Calculations on Ti2ZrBa3O9 (space group P4/mmm, No. 123) (+1.5% equibiaxial strain in (100)) with rigid-ion Morse (force field) yield a volume of 13.8 Å^3/atom. With PET-OMat-S (machine-learned potential), we obtain for GaInCu2Se4 (space group I-4, No. 82) (+1.5% shear deformation between [001] and [100]) a strain energy of 0.533 meV/atom and a shear stress of 0.486 GPa. With r²SCAN, we obtain for wurtzite indium antimonide a G_VRH of 21.43 GPa, a Hill-averaged Young's modulus of 54.86 GPa, an elastic tensor component C11 of 74.05 GPa, an elastic tensor component C12 of 31.00 GPa, an elastic tensor component C13 of 19.83 GPa and an elastic tensor component C33 of 84.67 GPa. As measured, InSb (F-43m) has a shear modulus of 23 GPa (isotropic average). As measured, InSb (zincblende, F-43m) has a Young's modulus of 61.9 GPa (isotropic polycrystal average). Calculations on Zn4SSe3 (space group Pm, No. 6) with GGA-PBE yield an enthalpy of formation of -0.72 eV per atom. Calculations on Nd2CuO4-type PdLa2O4 with WC yield a volume of 14.5 Å^3/atom. In the lab, it shows a volume of 14.82 Å³/atom (diffraction). With LDA, we obtain for MnSe (space group F-43m) (no spin) (remark: doubtful) a DOS near E_F (about ±0.4 eV) of 1.239 states/eV per atom and a ΔE vs. FM start of 83.25 meV per Mn atom. With PET-MAD-S 1.6 (machine-learned potential), we obtain for cubic SrMoO3 (space group Pm-3m) a G_VRH of 77.20 GPa, a Hill-averaged Young's modulus of 201.6 GPa, an elastic tensor component C11 of 311.3 GPa, an elastic tensor component C12 of 103.2 GPa, an elastic tensor component C44 of 63.11 GPa and a polycrystalline Poisson's ratio ν (Hill average) of 0.305. Experiment gives it a shear modulus of 70 GPa (cubic perovskite). With PET-OMat-S (machine-learned potential), we obtain for TiSi3Ge4 (space group P-43m, No. 215) (remark: without LO-TO splitting) a highest phonon wavenumber at q = 0 (without LO–TO splitting) of 354 cm⁻¹. With PET-OMAD-S (machine-learned potential), we obtain for PdTe2 (space group P-3m1) (-2% biaxial strain in the (0001) plane) a volume of 23.4 Å^3/atom. As measured, unstrained PdTe2 (P-3m1) has a volume of 23.90 Å³/atom (113 K, diffraction). Calculations on TiHfSr2O6 (space group I4/m, No. 87) (+1.5% equibiaxial strain in (001)) with GGA-PBE yield a strain energy of 4.782 meV/atom and an avg. in-plane stress (+ = tension) of 4.139 GPa. With GGA-PBEsol, we obtain for Sn2Cu2Ni3Co (space group Pm, No. 6) a volume of 12.8 Å^3/atom. Calculations on YVO3 (space group Imma) (-2% uniaxial strain along [010]) with GGA-PBEsol yield a net magnetization of 0.40 μ_B/atom.